formula; symmetry; system; functional; remark; result; experiment
monoclinic CdZn₂O₃; Cm; +3% strain along the [100] axis, no transverse cell relaxation; HSE06@PBE; -; calculated Eg (direct) 1.704 eV; -
W3S5Se; -; sheet, +2.25% uniaxial strain along a shortest lattice vector, other dimensions held; HSE06@PBE; doubtful; ionisation energy 5.62 eV; -
1T-FeCl₂; P-3m1; initial structure: C2/m; DFT-PBE; -; net magnetization 1.33 μB per atom; FeCl2 (R-3m): saturation moment per atom 1.467 μB (single crystal, in a saturating field, 4.2 K, saturation magnetisation above the metamagnetic transition)
cubic InGe; Pm-3m; -; DFT-PBEsol; -; V/N 21.7 Å³/atom; -
rhombohedral BaSc₂HfO₆; R32; -; DFT-PBEsol; -; V/N 12.9 Å³/atom; -
SrNi9P5; P63/mmc; -; DFT-PBE; -; net magnetization 0.00 μB per atom; -
monoclinic W₂TiSi₃; Cm; -; DFT-PBEsol; -; density of states within about 0.2 eV of the Fermi energy 0.381 states/eV per atom; -
rhombohedral MgCdSn₂O₆; R3; +2% equibiaxial strain in (0001), other strain components zero; DFT-PBE; -; direction-averaged hole mass mh (harmonic mean) 2.320 m_e; -
CuSe3; P4/mmm; -; DFT-PBEsol; -; "volumetric mass density 5.973 g/cm³; nearest-neighbor distance averaged over all atoms 2.398 angstrom; a-axis lattice constant 2.719 angstrom; c-axis length 11.30 angstrom; average distance from the Cu site to its 6 nearest neighbors 2.576 angstrom"; -
trigonal GeSSe; P3m1; [11-20] axis strained uniaxially by +2%; PBE+D3(BJ); -; average transverse strain -0.700 %; -
Zn2NBr; P3m1; -; DFT-PBE; -; calculated Eg (direct) 0.161 eV; Zn2NBr (Pna21): band gap 3.28 eV
monoclinic AlCl₃; C2/m; +1.5% (001) biaxial strain; PBE+D3(BJ); -; V/N 23.1 Å³/atom; unstrained AlCl3 (C2/m): volume 22.09 Å³/atom (diffraction)
InAsO4; P3121; -; HSE06@PBE; -; calculated band gap Eg 4.18 eV; -
zinc-blende BeS; F-43m; -; RPBE; -; direction-averaged hole mass mh (harmonic mean) 0.460 m_e; -
monoclinic La₂FeCoO₆; P2₁/c; -; DFT-r2SCAN; -; net magnetization 0.10 μB per atom; -
rhombohedral Pb₄S₂SeTe; R3m; -3% (0001) biaxial strain; DFT-PBE; doubtful: the gap is so narrow that the bands may be crossed or inverted; calculated Eg (direct) 0.429 eV; -
SrAl2PbO6; P4/mmm; -; DFT-PBE; -; V/N 11.2 Å³/atom; -
tetragonal BaZnSbF; P4/nmm; in the BaZnAsF lattice; PET-MAD-S 1.6+D3(BJ) (machine-learned potential); -; "elastic stiffness constant C44 34.17 GPa; Poisson's ratio (Hill) 0.335; longitudinal wave velocity of the polycrystalline aggregate 4.242 km s⁻¹; aggregate shear-wave velocity VS 2.113 km s⁻¹; Debye characteristic temperature from elastic data 255.6 K"; -
orthorhombic WMo₃S₈; Imm2; -; r2SCAN+rVV10; -; V/N 18.1 Å³/atom; -
monoclinic In₂GeSiO₇; Cm; -2% (010) biaxial strain; DFT-PBEsol; doubtful; direction-averaged hole mass mh (harmonic mean) 2.066 m_e; -
tetragonal Hf₂AgCd; P4mm; +3% equibiaxial strain in (001), other strain components zero; PW91; -; "density of states within about 0.2 eV of the Fermi energy 0.351 states/eV per atom; Fermi velocity averaged over the Fermi surface 5.203 10⁵ m/s; strain-induced change in total energy 22.46 meV atom⁻¹; mean in-plane stress σ∥ (positive = tensile) 5.396 GPa"; -
AlGaCuS₄; -; ultrathin sheet; DFT-PBE; -; density of states within about 0.2 eV of the Fermi energy 0.342 states/eV per atom; -
rhombohedral MgAl₂HfO₆; R32; -; DFT-r2SCAN; -; calculated Eg (direct) 4.529 eV; -
LiH; Fm-3m; -; rev-vdW-DF2; -; V/N 8.0 Å³/atom; volume 8.16 Å³/atom (diffraction)
tetragonal PtAg₃CuAl₃; P4mm; -; DFT (LDA); doubtful: it includes the strain energy of another functional's geometry; formation energy per atom -0.18 eV atom⁻¹; -
WC-type NbN; -; -1.2% (10-10) biaxial strain; PET-OMat-S (machine-learned potential); -; lowest zone-centre optic mode frequency (negative when imaginary) 530.4 cm⁻¹; -
hexagonal MgCl₂; P6₃/mmc; -; GW (G₀W₀@PBE); -; calculated band gap Eg 6.40 eV; MgCl2 (R-3m): band gap 9.2 eV
orthorhombic Ir₅CoAl₆; Cmmm; [100] axis strained uniaxially by +2%; DFT-PBE; -; "density of states within about 0.4 eV of the Fermi energy 0.254 states/eV per atom; spin polarisation near the Fermi level 24.05 %; highest spin moment of any atom 0.680 μB; strain-induced change in total energy 4.828 meV atom⁻¹; uniaxial tensile stress (negative in compression) 5.766 GPa"; -
GaInO3; C2/m; -; DFT-PBEsol; -; V/N 11.6 Å³/atom; GaInO3 (P63/mmc): volume 11.42 Å³/atom (diffraction)
ScHO2; Cmc21; -; GW (G₀W₀@PBE); -; calculated Eg (direct) 6.826 eV; -
NiAs-type NiBi; -; -; DFT-r2SCAN; -; lowest zone-centre optic mode frequency (negative when imaginary) 92.84 cm⁻¹; -
Ag2Ni2Si2O7; Ama2; -; DFT-r2SCAN; -; net magnetization 0.31 μB per atom; -